{"compound": "Li₇AuN₂", "space_group": "No. 65", "method": "r2SCAN+rVV10", "calculated largest spacing between adjacent energy levels near the Fermi level [eV]": 0.215, "calculated energy gap between occupied and unoccupied states [eV]": 0.215}
{"compound": "Sc₄In₃AlN₈", "space_group": "No. 160", "system": "neutral indium-site vacancy (VIn) (site 1 of 3), calculated in a cell of 48 atoms", "method": "LDA", "remark": "doubtful: the moment doesn't fit the electron count, so bands are partly filled on this k-mesh", "calculated largest spacing between adjacent energy levels near the Fermi level [eV]": 0.648, "calculated energy gap between occupied and unoccupied states [eV]": 0.000}
{"compound": "HfO2", "space_group": "Pbcn", "system": "N substituting for O, 1 in 16", "method": "revPBE0", "remark": "doubtful", "calculated largest spacing between adjacent energy levels near the Fermi level [eV]": 3.638, "experimental value": "undoped HfO2 (phase not stated): band gap 5.68 eV"}
{"compound": "rutile-type SiO₂", "system": "neutral silicon-site vacancy (VSi), calculated in a cell of 24 atoms", "method": "PBEsol+D3(BJ)", "remark": "doubtful: the moment doesn't fit the electron count, so bands are partly filled on this k-mesh", "calculated largest spacing between adjacent energy levels near the Fermi level [eV]": 5.633, "calculated energy gap between occupied and unoccupied states [eV]": 0.000, "experimental value": "undoped SiO2 (P42/mnm): optical gap 8.75 eV (single crystal, 290 K, optical absorption threshold)"}
{"compound": "ordered GaSe₀.₅S₀.₅", "system": "substitutional bismuth impurity at the selenium site (BiSe) in a sheet, 1 in every 8 substituted", "method": "HSE06", "calculated largest spacing between adjacent energy levels near the Fermi level [eV]": 1.458, "calculated energy gap between occupied and unoccupied states [eV]": 0.578, "net spin magnetic moment per cell [Bohr magnetons]": 1, "maximum atom-resolved spin moment [Bohr magnetons]": 0.255}
{"compound": "pyrite-type SiN₂", "system": "substitutional beryllium impurity at the nitrogen site (BeN), 1 in every 32 substituted", "method": "HSE06", "calculated largest spacing between adjacent energy levels near the Fermi level [eV]": 2.570, "calculated energy gap between occupied and unoccupied states [eV]": 0.660, "net spin magnetic moment per cell [Bohr magnetons]": 1, "maximum atom-resolved spin moment [Bohr magnetons]": 0.243}
{"compound": "zircon-type ScVO₄", "space_group": "No. 141", "system": "substitutional tantalum impurity at the scandium site (Ta_Sc), 1 in every 6 substituted", "method": "r2SCANh", "calculated largest spacing between adjacent energy levels near the Fermi level [eV]": 2.265, "calculated energy gap between occupied and unoccupied states [eV]": 1.016, "net spin magnetic moment per cell [Bohr magnetons]": 2, "maximum atom-resolved spin moment [Bohr magnetons]": 0.742, "experimental value": "undoped ScVO4 (I41/amd): optical gap 3.49 eV (77 K, lowest band of the luminescence excitation spectrum)"}
{"compound": "monazite-type SrSeO₄", "system": "substitutional lead impurity at the strontium site (PbSr), 1 in every 4 substituted", "method": "HSE06", "calculated largest spacing between adjacent energy levels near the Fermi level [eV]": 5.999, "calculated energy gap between occupied and unoccupied states [eV]": 5.999}
{"compound": "AgCd₂GaSe₄", "space_group": "No. 121", "system": "substitutional aluminum impurity at the gallium site (AlGa), 1 in every 5 substituted", "method": "HSE06", "calculated largest spacing between adjacent energy levels near the Fermi level [eV]": 1.577, "calculated energy gap between occupied and unoccupied states [eV]": 1.577, "experimental value": "undoped AgCd2GaSe4 (Pmn21): band gap 1.7 eV (293 K, optical absorption edge)"}
{"compound": "geikielite (MgTiO₃)", "method": "HSE06", "calculated largest spacing between adjacent energy levels near the Fermi level [eV]": 5.250, "calculated energy gap between occupied and unoccupied states [eV]": 5.250, "experimental value": "band gap 3.7 eV (geikielite)"}
{"compound": "In₃Ga₄As₇", "space_group": "No. 146", "system": "neutral antisite arsenic on the indium sublattice (AsIn), calculated in a cell of 28 atoms", "method": "HSE06", "calculated largest spacing between adjacent energy levels near the Fermi level [eV]": 0.504, "calculated energy gap between occupied and unoccupied states [eV]": 0.504}
{"compound": "stannite Cu₂ZnGeSe₄", "space_group": "No. 121", "method": "N12", "calculated largest spacing between adjacent energy levels near the Fermi level [eV]": 0.286, "calculated energy gap between occupied and unoccupied states [eV]": 0.000, "experimental value": "Cu2ZnGeSe4 (phase not stated): band gap 1.57 eV (300 K, direct, average or recommended value)"}
{"compound": "ordered Hg₀.₁₂₅Zn₀.₈₇₅Se", "space_group": "No. 6", "system": "substitutional chlorine impurity at the selenium site (ClSe) (site 3 of 8), 1 in every 16 substituted", "method": "HSE06", "calculated largest spacing between adjacent energy levels near the Fermi level [eV]": 1.361, "calculated energy gap between occupied and unoccupied states [eV]": 0.000}
{"compound": "Ca₄BiTe₂I", "space_group": "No. 139", "system": "neutral antisite iodine on the calcium sublattice (ICa) (next to 2 Bi, 2 I and 2 Te), calculated in a cell of 32 atoms", "method": "DSH", "calculated largest spacing between adjacent energy levels near the Fermi level [eV]": 1.410, "net spin magnetic moment per cell [Bohr magnetons]": 1, "maximum atom-resolved spin moment [Bohr magnetons]": 0.146}
{"compound": "K₂Cu₃Ge₅O₁₄", "space_group": "No. 2", "method": "HSE06", "calculated largest spacing between adjacent energy levels near the Fermi level [eV]": 3.531, "calculated energy gap between occupied and unoccupied states [eV]": 3.531, "maximum atom-resolved spin moment [Bohr magnetons]": 0.759}
{"compound": "MgHg₂Zn₅S₈", "space_group": "No. 156", "method": "BEEF-vdW", "calculated largest spacing between adjacent energy levels near the Fermi level [eV]": 0.829, "calculated energy gap between occupied and unoccupied states [eV]": 0.829}
{"compound": "LuPb₂SbO₆", "space_group": "No. 12", "method": "TPSSh", "calculated largest spacing between adjacent energy levels near the Fermi level [eV]": 3.066, "calculated energy gap between occupied and unoccupied states [eV]": 3.066}
{"compound": "SrPO₃F", "space_group": "No. 14", "method": "HSE06", "calculated largest spacing between adjacent energy levels near the Fermi level [eV]": 7.329, "calculated energy gap between occupied and unoccupied states [eV]": 7.329}
{"compound": "Ca₄Al₆O₁₃", "space_group": "No. 217", "system": "substitutional tin impurity at the aluminum site (SnAl), 1 in every 12 substituted", "method": "HLE16", "calculated largest spacing between adjacent energy levels near the Fermi level [eV]": 3.205, "calculated energy gap between occupied and unoccupied states [eV]": 0.921}
{"compound": "stannite Cu₂CdSnSe₄", "space_group": "No. 121", "method": "HSE06", "calculated largest spacing between adjacent energy levels near the Fermi level [eV]": 0.696, "calculated energy gap between occupied and unoccupied states [eV]": 0.696, "experimental value": "band gap 0.89 eV (tetragonal)"}
{"compound": "KNa₂P", "space_group": "No. 59", "system": "neutral interstitial helium atom (Heᵢ), calculated in a cell of 32 atoms", "method": "PBEsol", "calculated largest spacing between adjacent energy levels near the Fermi level [eV]": 0.365, "calculated energy gap between occupied and unoccupied states [eV]": 0.365}
{"compound": "chalcopyrite AgGaS₂", "method": "B3LYP", "calculated largest spacing between adjacent energy levels near the Fermi level [eV]": 2.337, "calculated energy gap between occupied and unoccupied states [eV]": 2.337, "experimental value": "band gap 2.62 eV (298 K)"}
{"compound": "Ag2CO3", "space_group": "P21/m", "system": "Ge substituting for C, 1 in 6", "method": "DD-r2SCANH", "calculated largest spacing between adjacent energy levels near the Fermi level [eV]": 2.257, "calculated energy gap between occupied and unoccupied states [eV]": 2.257, "experimental value": "undoped Ag2CO3 (monoclinic, P21/m): band gap 2.5 eV"}
{"compound": "HfTiPt₂Se₈", "space_group": "No. 5", "system": "neutral antisite hafnium on the platinum sublattice (HfPt) (site 2 of 2), calculated in a cell of 36 atoms", "method": "rVV10", "remark": "doubtful: it relaxed to a cell whose proportions differ from the given one's by over 8%", "calculated largest spacing between adjacent energy levels near the Fermi level [eV]": 0.378, "calculated energy gap between occupied and unoccupied states [eV]": 0.378}
{"compound": "Cd3HgZn4S8", "space_group": "Pm", "system": "Al substituting for Cd (site 3 of 3), 1 in 6", "method": "r2SCAN", "calculated largest spacing between adjacent energy levels near the Fermi level [eV]": 1.588, "calculated energy gap between occupied and unoccupied states [eV]": 0.000}
{"compound": "Zn₈S₃Se₄Te", "space_group": "No. 156", "method": "HSE06", "calculated largest spacing between adjacent energy levels near the Fermi level [eV]": 1.308, "calculated energy gap between occupied and unoccupied states [eV]": 1.308}
{"compound": "Fe-langasite Sr₃Fe₃Si₂NbO₁₄", "system": "substitutional germanium impurity at the silicon site (GeSi), 1 in every 6 substituted", "method": "r2SCAN", "remark": "not the ground state", "calculated largest spacing between adjacent energy levels near the Fermi level [eV]": 1.816, "calculated energy gap between occupied and unoccupied states [eV]": 1.816}
{"compound": "Sr₂AlGeAs", "space_group": "No. 2", "system": "substitutional tin impurity at the germanium site (SnGe), 1 in every 6 substituted", "method": "HSE06", "calculated largest spacing between adjacent energy levels near the Fermi level [eV]": 0.578, "calculated energy gap between occupied and unoccupied states [eV]": 0.578}
{"compound": "stibnite Sb₂S₃", "space_group": "No. 62", "system": "substitutional nickel impurity at the antimony site (NiSb) (5-fold site), 1 in every 16 substituted", "method": "PBEsol", "calculated largest spacing between adjacent energy levels near the Fermi level [eV]": 0.386, "calculated energy gap between occupied and unoccupied states [eV]": 0.386, "experimental value": "undoped Sb2S3 (stibnite, Pnma): band gap 1.72 eV"}
{"compound": "AgAlO2", "space_group": "Pna21", "system": "Pb substituting for Al, 1 in 8", "method": "HSE06", "calculated largest spacing between adjacent energy levels near the Fermi level [eV]": 1.609, "calculated energy gap between occupied and unoccupied states [eV]": 0.000, "experimental value": "undoped AgAlO2 (orthorhombic β, Pna21): band gap 2.95 eV"}
{"compound": "Mg₃ZnSi₂O₈", "space_group": "No. 164", "system": "substitutional indium impurity at the silicon site (InSi), 1 in every 6 substituted", "method": "HSE06", "calculated largest spacing between adjacent energy levels near the Fermi level [eV]": 4.795, "calculated energy gap between occupied and unoccupied states [eV]": 0.492, "net spin magnetic moment per cell [Bohr magnetons]": 1, "maximum atom-resolved spin moment [Bohr magnetons]": 0.243}
{"compound": "ZrS₂I₂", "system": "substitutional arsenic impurity at the sulfur site (AsS) (site 2 of 2) in a sheet, 1 in every 12 substituted", "method": "HISS", "calculated largest spacing between adjacent energy levels near the Fermi level [eV]": 1.488, "calculated energy gap between occupied and unoccupied states [eV]": 1.488, "net spin magnetic moment per cell [Bohr magnetons]": 1, "maximum atom-resolved spin moment [Bohr magnetons]": 0.204}